Calculated properties

Na2ZnSi2O6 in Fdd2; HSE06; formation energy per atom: -2.44 eV atom⁻¹
ZnNb3S6 in P6322; r2SCAN; incompressibility: 83 GPa
Ba3 O12 Ta4 in Im-3m; PBEsol; formation energy per atom: -3.04 eV atom⁻¹
Mn(SeO3)2 (manganese(IV) selenite) in P21/c; r2SCAN; highest magnetic moment on any atom: 2.48 μ_B; net magnetization: 0.00 T; energy gain of the FM state over the most stable alternative spin configuration: -1 meV per magnetic atom
NaOCN (sodium cyanate) in R3m, (02-21) facet; r2SCAN+rVV10; γ_surf: 0.40 J m⁻²
P1 Se2 in P21; r2SCAN+rVV10; G: 9 GPa; E-modulus: 23 GPa
B2 Pt5 in C2/c; r2SCAN; imaginary part of the interband dielectric function averaged over 800–2500 nm: 50.8; volume-normalized absorption cross-section of a small spherical particle in water, averaged over λ = 700–1350 nm: 4.5 μm² per μm³; volume-normalized absorption cross-section of a small spherical particle in water, averaged over λ = 400–700 nm: 17.9 μm² per μm³
AgBiW2O8 (silver bismuth tungstate) in C2/m; r2SCANh; cell volume per atom: 13.3 Å³ per atom
La2 O9 Si3 in P63/m; r2SCAN, harmonic; lowest zone-centre optical mode frequency calculated with r2SCAN (negative if imaginary): 71 cm⁻¹; highest optical phonon frequency at the Gamma point calculated with r2SCAN without LO/TO splitting: 1079 cm⁻¹; softest cell-doubling zone-boundary phonon in r2SCAN (imaginary frequencies given as negative): 43 cm⁻¹; phonon ω_min (r2SCAN, negative if imaginary, else 0): 0 cm⁻¹; phonon cutoff frequency from r2SCAN: 1088 cm⁻¹; average phonon frequency (r2SCAN): 455 cm⁻¹
Al1 Se3 Y1 in Pnma; HSE06; theoretical minimum direct band gap: 1.38 eV
Zn2TiO4 in P4322; r2SCAN+rVV10; cell volume per atom: 10.7 Å³ per atom; vs experiment: volume 10.81 Å³/atom (diffraction)
As3 Na1 Ni4 in P4/mmm; G0W0@r2SCAN; G0W0 electron lifetime at 2 eV: 4.4 fs; G0W0 electron inelastic mean free path at 2 eV: 2.6 nm; G0W0 electron inelastic mean free path at 5 eV: 1.8 nm; G0W0 hole lifetime at 2 eV: 3.3 fs; inelastic mean free path (IMFP) of 2 eV holes from G₀W₀: 0.4 nm
Ti3GeC2 in P63/mmc, (10-10) surface; r2SCAN; work function: 3.99 eV
Cd1 Hg1 Mg2 S4 in I-42m; r2SCAN+rVV10, quasi-harmonic to first order; mean linear CTE (300–1000 K, r2SCAN): 4.8 ppm/K; thermal pressure coefficient αK_T at 300 K calculated with r²SCAN: 0.71 MPa/K; r2SCAN Grüneisen parameter γ at 300 K: 0.45; direction-averaged linear expansion coefficient αL(300 K) computed with the r2SCAN functional: 3.9 ppm/K
BaPd2As2 in P4/mmm; r2SCAN; phonon contribution to the resistivity at T = 300 K along the best-conducting axis: 22.60 micro-ohm cm
Fe1 Mg4 Rh5 in P4/mmm; r2SCAN; G: 74 GPa; E-modulus: 189 GPa
B4 Mo1 Y1 in Pbam, (211) facet; r2SCAN+rVV10; work function: 4.08 eV
AlZr4N3 in P63/mmc; r2SCAN; imaginary part of the interband dielectric function averaged over 800–2500 nm: 45.5; volume-normalized absorption cross-section of a small spherical particle in water, averaged over λ = 700–1350 nm: 3.9 μm² per μm³; volume-normalized absorption cross-section of a small spherical particle in water, averaged over λ = 400–700 nm: 19.7 μm² per μm³
Cu1 Na3 Te2 in Pnma; r2SCAN+rVV10; maximum directional lattice thermal conductivity at 300 K from the Boltzmann transport equation with r2SCAN: 1.35 W m⁻¹ K⁻¹
C4 Er4 U1 in C2/m; r2SCAN; width of the energy window where the principal components of Re ε differ in sign: 0.00 eV; C*: 2; CIELAB L*: 70.4; a*: 1; CIE 1976 colour parameter b*: 2; minimum plasma energy over polarizations: 1.22 eV
chalcopyrite magnesium silicon arsenide in I-42d, temperature: 300, mass of: Mg, mass: 112.4; Boltzmann equation in r2SCAN, with Mg's mass set to 112.4; relative coherence contribution to the lattice thermal conductivity at 300 K (BTE, r2SCAN, one element's mass changed): 0.96 %; four-phonon contribution to the total scattering rate of heat-carrying phonons at 300 K with one element's mass modified (BTE, r2SCAN): 8.5 %; mean free path Λ50 at which the normalized cumulative κ_lat reaches 0.5 (r²SCAN BTE, one element's mass modified, T = 300 K): 250.9 nm; r2SCAN phonon thermal conductivity in the a direction at 300 K from Boltzmann transport theory with one element's mass artificially altered: 10.76 W m⁻¹ K⁻¹; phonon thermal conductivity along the b axis at T = 300 K from r²SCAN Boltzmann transport calculations with the mass of one atomic species modified: 10.76 W m⁻¹ K⁻¹; phonon thermal conductivity in the c direction at 300 K from the BTE with r2SCAN force constants and one element assigned a different mass: 9.61 W m⁻¹ K⁻¹
Ga1 Ge1 Mg2 Rh4 in P4/mmm; r2SCAN; CIELAB a* − b*: -3.6
CaMn2O4 in Pbcm, element: Mn; r2SCAN+U+V (U and V by linear response); largest magnetic moment on any atom calculated with r2SCAN+U+V: 3.40 μ_B
CrTiSbO6 in P42nm; r2SCAN+U; minimum optical phonon frequency at q = 0: 114 cm⁻¹
As2 Rb5 Sb2 in C2/m; r2SCAN; a-axis plasma frequency: 0.38 eV; plasma frequency for light polarized along b: 1.71 eV; ωp,c: 0.59 eV
C1 Er2 Mo2 Si2 in C2/m; r2SCAN; phonon contribution to the resistivity at T = 300 K along the best-conducting axis: 34.47 micro-ohm cm
TiVAl2 in P4/mmm, (203) surface; r2SCAN; γ_surf: 1.87 J m⁻²
B4 C3 Ni4 Y3 in I4/mmm; r2SCAN; maximum phonon frequency ω_max at the Gamma point (no NAC): 1282 cm⁻¹; lowest optic-mode frequency ω_opt,min: 77 cm⁻¹; frequency of Y vibrating in phase with its periodic images: 160.1 cm⁻¹
Ta2S3 in P21/m; r2SCAN+rVV10, from the Fermi surface; mean plasma frequency: 2.36 eV
Al12 Mg16 Th1 in I-43m; the Boltzmann equation for a metal (r2SCAN, scaled by Ziman's formula, with PBEsol's spin-orbit correction); ρph(77 K) from Ziman's formula (r2SCAN, with any SOC correction): 4.26 micro-ohm cm
Fe3Ga4 in C2/m; r2SCAN; highest magnetic moment on any atom: 2.54 μ_B; net magnetization: 0.00 T; absolute spin polarisation at the Fermi level: 0.00 %; energy gain of the FM state over the most stable alternative spin configuration: -9 meV per magnetic atom; vs experiment: ordered moment 1.5 μB (base-centered monoclinic, for Fe, SQUID magnetometry), net moment 0.643 μB/atom (at a low temperature, from the saturation magnetisation, on a single crystal)
Na2PbO2 (sodium plumbite) in Pbcn; r2SCAN+rVV10; formation energy per atom: -1.47 eV atom⁻¹